K2SrC2O6 [R-3m] by DFT-PBEsol (remark: doubtful) -> reciprocal of the direction-averaged inverse hole effective mass 2.507 m_e
rock-salt strontium oxide, (111) plane strained biaxially by +1%, remaining dimensions unchanged by PBEsol+D3(BJ) -> reciprocal of the direction-averaged inverse hole effective mass 0.816 m_e, strain energy per atom 2.281 meV atom⁻¹, average in-plane stress (tensile positive) 2.309 GPa
calcium molybdate [I4<sub>1</sub>/amd, no. 141] by DFT-PBEsol (remark: doubtful) -> reciprocal of the direction-averaged inverse hole effective mass 8.699 m_e
zinc-blende boron phosphide [F-43m, no. 216], pressurized to 6 GPa by PBE+D4 -> reciprocal of the direction-averaged inverse hole effective mass 0.284 m_e
cristobalite-like boron phosphate, (100) plane strained biaxially by +3%, remaining dimensions unchanged by DFT-PBEsol -> reciprocal of the direction-averaged inverse hole effective mass 3.867 m_e, strain energy per atom 11.04 meV atom⁻¹, average in-plane stress (tensile positive) 5.545 GPa
Al<sub>2</sub>AsSb [P-4m2, no. 115], +0.75% (001) biaxial strain by PBE+D3(BJ) -> reciprocal of the direction-averaged inverse hole effective mass 0.191 m_e, strain energy per atom 0.808 meV atom⁻¹, average in-plane stress (tensile positive) 0.677 GPa
delafossite RhCuO<sub>2</sub> [R-3m, no. 166] by DFT-PBE -> reciprocal of the direction-averaged inverse hole effective mass 2.099 m_e
potassium telluride [Fm-3m, no. 225], ε_[001] = +1%, uniaxial by DFT (r2SCAN) (remark: doubtful) -> reciprocal of the direction-averaged inverse hole effective mass 2.670 m_e
rock-salt calcium selenide [Fm-3m, no. 225], ε_[001] = +1.5%, uniaxial by optB88-vdW -> reciprocal of the direction-averaged inverse hole effective mass 0.398 m_e, strain energy per atom 1.899 meV atom⁻¹, axial stress under uniaxial loading (tensile positive) 1.514 GPa
K2NaRhF6 [Fm-3m] by LDA (VWN) -> reciprocal of the direction-averaged inverse hole effective mass 5.858 m_e
wurtzite AlN [P63mc], -1% biaxial strain in the (0001) plane by PBEsol+D3 -> reciprocal of the direction-averaged inverse hole effective mass 0.658 m_e
Bi<sub>2</sub>Mg<sub>2</sub>Ca [P-3m1, no. 164], pressurized to 2 GPa by WC -> reciprocal of the direction-averaged inverse hole effective mass 0.119 m_e; vs experiment: Bi2Mg2Ca (P-3m1) at ambient pressure: hole mass = 0.46 m_e (single crystal, density-of-states mass from room-temperature Seebeck and Hall data)